Calculated properties

GePbSi14 (No. 111); PBE (remark: without LO-TO splitting); highest Γ-point phonon frequency 477 cm-1
spinel Cr2CuSe4; WC; average volume per atom 19.7 Å^3/atom [expt.: volume 19.72 Å³/atom (293 K, diffraction)]
manganese nickel nitride (No. 115), biaxially strained by -2.4% in the (001) plane; PBEsol; ε⊥ (normal to the (001) plane) 1.400 %
CaTiCd4Sb4 (P2/m), -1.2% uniaxial strain along [010]; PBEsol; mean density of states in a window of roughly ±0.2 eV centred on EF 0.420 states/eV per atom; electron spin polarization in an energy window around EF 76.22 %; maximum spin magnetic moment on a single atom 1.282 Bohr magnetons; elastic strain energy 0.554 meV/atom; axial stress under uniaxial loading (tensile positive) -0.512 GPa
CdCo2Fe (No. 225); PBE; net spin moment 1.35 μ_B/atom
AgCo (No. 65); LDA (remark: doubtful: it includes the strain energy of another functional's geometry); formation energy per atom 0.53 eV atom⁻¹
simple cubic elemental antimony, under 1 GPa pressure; LDA; mean density of states in a window of roughly ±0.2 eV centred on EF 0.464 states/eV per atom; average Fermi velocity 16.39 10⁵ m/s
Co2Fe3O5 (No. 166), ε_[0001] = -0.5%, uniaxial; PBEsol; maximum spin magnetic moment on a single atom 3.486 Bohr magnetons
GaInNSb (No. 25); MS2; calculated E_gap 0.00 eV
As2PbS4 (No. 62); PBEsol0; calculated Eg^dir 2.210 eV
Al2AsSb (R3m), +2% biaxial strain in the (11-20) plane, other dimensions held; TPSS; elastic strain energy 9.042 meV/atom; average in-plane stress (tensile positive) 2.658 GPa
CCr2Mo2N3 (No. 164); PBEsol; formation energy per atom -0.55 eV atom⁻¹